Computed values

crystal; symmetry; observed; theory; result
BeAlSiO4(OH); P21/c; volume 8.67 Å³/atom (diffraction); DFT (r2SCAN); volume 8.7 Å³ per atom
monoclinic NaBa16Cu15O24; Cm; -; r²SCANh; magnetization M 0.00 μB per atom